DFT results

Q: What does SCC-DFTB (tight binding) give for Ag [Fm-3m] (+1.5% biaxial strain in the (111) plane)?
A: The volume is 19.5 Å³ per atom.
Experiment gives unstrained Ag (Fm-3m) a volume of 17.06 Å³/atom (diffraction).

Q: What does hybrid DFT (HSE06) give for Cs2NaSbBr6 [Fm-3m]?
A: The volume is 37.5 Å³ per atom.

Task: estimate the PET-OMAD-S (machine-learned potential) result for YSi2TaO8 [I-4].
Answer: volume 9.9 Å³ per atom

Task: estimate the vdW-DF-C09 result for NiAs-type MgSe.
Answer: volume 20.7 Å³ per atom

Task: estimate the HISS result for SnZn3Se3Te [P3m1].
Answer: volume 26.9 Å³ per atom

Q: What does MACE-MPA-0+D3(BJ) (machine-learned potential) give for RhAsSe [Pmn21]?
A: The volume is 18.2 Å³ per atom.

Task: estimate the DFT (r2SCAN) result for CsKPdO2 [C2/m].
Answer: volume 18.7 Å³ per atom

Task: estimate the PET-MAD-S 1.6 (machine-learned potential) result for ZrAlZn [I4mm].
Answer: volume 17.4 Å³ per atom